Calculated properties

| crystal | symmetry | case | method | remark | result | experiment |
|---|---|---|---|---|---|---|
| Pt2InTe3 | P-3m1 | (0001) surface | r2SCAN+rVV10 | - | E_vac − EF 4.47 eV | - |
| Ni2TiMg3 | Fd-3m, no. 227 | - | r2SCAN | - | volume per atom 16.1 A^3/atom | - |
| Ca3Sr5Si4 | Pm, no. 6 | - | HSE06 | - | theoretical band gap Eg 0.83 eV | - |
| GaY6Te3Se2 | C2/m, no. 12 | - | r2SCAN+rVV10 | - | modulus of elasticity in shear 42 GPa; modulus of elasticity 105 GPa | - |
| Mn2B3 | Cmcm | (111) surface, slab: large | r2SCAN | - | r²SCAN adsorption energy of O -1.105 eV | - |
| actinium trihydride (AcH3) | Fm-3m, no. 225 | - | optB86b-vdW | - | heat of formation -0.63 eV per atom | - |
| Pb2TeSe | R-3m, no. 166 | (10-14) face | r2SCAN+rVV10 | - | ionization potential (IP) 4.69 eV | - |
| CaRbAs | P4/nmm, no. 129 | hydrogen interstitial | the study of a defect (r2SCAN+rVV10, against HSE06's band edges, with one trapped carrier's self-interaction removed) | - | formation energy of the defect with the Fermi level at mid-gap, under growth conditions that favour it 1.12 eV | - |
| inverse spinel zinc orthostannate | Imma, no. 74 | - | r2SCAN+rVV10 | - | crystallographic density Dx 6.45 g cm⁻³; energy above the lowest-energy combination of other phases 13 meV atom⁻¹; atomisation energy per atom 4.35 eV per atom | Zn2SnO4 (spinel, Fd-3m): density 6.393 g/cm³ (X-ray density) |
| M'-lutetium tantalate | P2/c, no. 13 | - | r2SCAN | - | modulus of elasticity in shear 70 GPa; modulus of elasticity 180 GPa | - |
| SnNi3Zn4Mg24O32 | I4/mmm, no. 139 | - | r2SCANh | - | theoretical band gap Eg 1.65 eV | - |
| RhBi5Ag18Se18 | P1, no. 1 | - | HSEsol | - | theoretical smallest direct band-gap energy Eg,dir 0.96 eV; crystallographic density Dx 7.54 g cm⁻³; energy above the lowest-energy combination of other phases 63 meV atom⁻¹ | - |
| AlNbTi2 | Cmcm, no. 63 | (110) face | r2SCAN | - | r2SCAN E_ads(H2O, molecular) -1.04 eV | - |
| TiLaNaO4 | Cmc21, no. 36 | - | HSE06 | - | theoretical smallest direct band-gap energy Eg,dir 3.74 eV; bandgap calculated with spin–orbit coupling (SOC) 3.74 eV; crystallographic density Dx 5.01 g cm⁻³; energy above the lowest-energy combination of other phases 76 meV atom⁻¹ | - |
| CrLaAsO | P4/nmm, no. 129 | - | r2SCAN | - | maximum local magnetic moment 3.09 μB; volume magnetization μ0M 0.00 T; spin polarization ratio at the Fermi energy (absolute value) 0.00 %; ferromagnetic stabilization energy relative to the lowest competing magnetic order -171 meV per magnetic atom | ordered moment 1.57 μB (ZrCuSiAs-type tetragonal, for Cr, 300 K, powder neutron diffraction) |
| LuYO4 | Cm, no. 8 | - | HSE06 | - | volume per atom 12.5 A^3/atom | - |
| trithiazyl trifluoride (N3S3F3) | R-3, no. 148 | antimony incorporated on the sulfur sublattice | the study of a defect (r2SCAN+rVV10, along one configuration coordinate) | - | full width at half-maximum (FWHM) of the defect-related PL band at 300 K 0.61 eV; Huang-Rhys factor of the defect 19.9 | - |
| Zr4GeC2 | Cmcm, no. 63 | (130) face | r2SCAN+rVV10 | - | specific surface energy 1.92 J/m^2 | - |
| In3Rh4Sc | I4/mmm, no. 139 | - | r2SCAN | - | magnetization M 0.00 μB per atom | - |
| Bi4GeSe7 | P-3m1 | - | G₀W₀@r2SCAN (with r2SCAN's spin-orbit coupling added) | - | theoretical minimum direct band gap (G0W0+SOC) 0.33 eV; theoretical minimum direct gap minus fundamental gap from G0W0 with spin-orbit coupling 0.00 eV | - |
| V2AlSe | P63/mmc | no spin | r2SCAN | - | crystallographic density Dx 5.76 g cm⁻³; atomisation energy per atom 4.00 eV per atom; D(EF) 1.007 per eV per atom | - |
| Sn16MnCa47O16 | I4/mmm, no. 139 | - | r2SCAN | the magnetic order is undecided | magnetization M 0.06 μB per atom | - |
| zinc blende beryllium sulfide | F-43m, no. 216 | phosphorus incorporated on the sulfur sublattice | r2SCAN, against HSE06's band edges | - | energy of the defect's acceptor level (E_VBM = 0) 1.61 eV; ionisation energy of the defect's deepest level with respect to the closer band edge 1.61 eV | - |
| wurtzite magnesium selenide | - | neutral selenium-site vacancy, at the Se-rich extreme | HSE06 | - | defect formation enthalpy ΔHf 4.37 eV | - |